Computed values

willemite-II trisilicon tetranitride (I-43d)
functional: WC
volume: 9.7 Å³ per atom
experiment: Si3N4 (P63/m): volume 10.39 Å³/atom (150 K, diffraction)

Cu3MgS4 (P4mm)
functional: PBE+D3(BJ)
density of states within about 0.2 eV of the Fermi level: 0.314 states/eV per atom

GaCa4LiAs4 (Cm), +1.6% uniaxial strain along [001]
functional: PET-OMat-S (machine-learned potential)
volume: 24.8 Å³ per atom

PdTe2 (palladium ditelluride), ultrathin sheet
functional: DFT-r2SCAN
remark: without LO-TO splitting
highest zone-center phonon frequency: 217 cm⁻¹

D022 Pd3Nb (I4/mmm)
functional: DFT-PBEsol
density of states within about 0.2 eV of the Fermi level: 0.476 states/eV per atom
mean Fermi velocity: 4.516 10⁵ m/s

NbAlAs2Br2, ultrathin sheet
functional: DFT-r2SCAN
theoretical band gap: 0.68 eV

LuScSi2O7 (C2)
functional: DFT-PBE
volume: 12.2 Å³ per atom

Ni2Pt2CoSi4 (P3m1), +0.5% uniaxial strain along [0001]
functional: DFT-PBE
theoretical band gap: 0.00 eV

Ba3SeTe2 (P-6m2), P-6m2 order with 38% unlike pairs
functional: DFT-PBEsol
theoretical band gap: 1.69 eV

CoFe2Mn (Pmmm)
functional: PET-OMat-S (machine-learned potential)
shear modulus (Hill average): 63.88 GPa
Young's modulus (Hill average): 152.1 GPa

ZnGe2HfO5 (P3m1)
functional: rev-vdW-DF2
theoretical band gap: 0.18 eV

Hg2Cd4SSe5 (P3m1), +1.6% biaxial strain in the (11-20) plane, other dimensions held
functional: HSE06+D3(BJ)
theoretical band gap: 0.56 eV

Ni3Pd (Fm-3m)
functional: DFT (LDA)
density of states within about 0.2 eV of the Fermi level: 1.856 states/eV per atom
mean Fermi velocity: 2.101 10⁵ m/s
spin polarisation near the Fermi level: -55.27 %
largest spin moment on one atom: 0.594 μB

Ge2BiSbTe5 (R3m)
functional: PET-OMAD-S (machine-learned potential)
remark: doubtful: it includes the strain energy of another functional's geometry
formation energy: -0.12 eV per atom

Nb3HfO8 (Immm)
functional: DFT-r2SCAN
formation energy: -2.95 eV per atom

TaSi4C5 (R3m)
functional: PET-OMat-S (machine-learned potential)
remark: without LO-TO splitting
highest zone-center phonon frequency: 846 cm⁻¹

MoWNb2O8 (C2/m)
functional: RPBE+U
net magnetic moment: 0.13 μB per atom

RhRu3Mo2W2 (Pm), -1.2% uniaxial strain along [100]
functional: DFT-PBEsol
theoretical band gap: 0.00 eV

Ni4Co4V4Tm (I4/mmm)
functional: DFT-PBE
lattice constant a: 8.329 Å
lattice constant c: 4.754 Å

ordered Ga0.5Al0.5Sb (R3m)
functional: DFT-PBEsol
lowest optical phonon at the zone centre (negative if imaginary): 43.96 cm⁻¹

PbSeO3 (lead(II) selenite), ultrathin sheet
functional: r2SCAN+SOC
mean electron effective mass: 1.98 electron masses

rock-salt ScN (Fm-3m)
functional: DFT-PBEsol
bulk modulus: 216 GPa
experiment: bulk modulus 221 GPa (powder, synchrotron XRD in a diamond anvil cell to 53.9 GPa)

Fe3Mn (P4/mmm)
functional: LAK
net magnetic moment: 2.82 μB per atom

Pb2ZrTiO6 (P4mm)
functional: DFT-PBE
remark: doubtful
lattice constant c: 8.910 Å

RbLiNb2O6 (R3)
functional: MACE-MPA-0 (machine-learned potential)
remark: without LO-TO splitting
highest zone-center phonon frequency: 755 cm⁻¹

AlB3N4 (Imm2), at 4.5 GPa
functional: r2SCAN+D3(BJ)
longest distance from Al to its first shell of neighbours: 1.685 Å
change in volume: -8.998 %

Co8NbMo2Ti (P3m1)
functional: SevenNet-l3i5 (machine-learned potential)
bulk modulus: 233 GPa

GaHg (Aem2)
functional: DFT-r2SCAN
remark: doubtful
density of states within about 0.2 eV of the Fermi level: 0.311 states/eV per atom

NbZr2CN2 (Cm), Cm order with 67% unlike pairs
functional: DFT-PBE
remark: doubtful: the average over energy may be far from the value at the Fermi level itself, and can even change the other way
density of states within about 0.4 eV of the Fermi level: 0.474 states/eV per atom

VCdO3 (Cmmm)
functional: DFT-r2SCAN
volume: 16.2 Å³ per atom
experiment: VCdO3 (Pnma): volume 13.39 Å³/atom (diffraction)

TiAs (titanium monoarsenide) (Fm-3m), -3% biaxial strain in the (001) plane
functional: optB88-vdW
density of states within about 0.2 eV of the Fermi level: 0.771 states/eV per atom
mean Fermi velocity: 4.385 10⁵ m/s
energy relative to the unstrained cell: 32.37 meV/atom
mean in-plane stress, positive in tension: -10.70 GPa

V2SrF8 (C2/m)
functional: PBE+U
volume: 11.6 Å³ per atom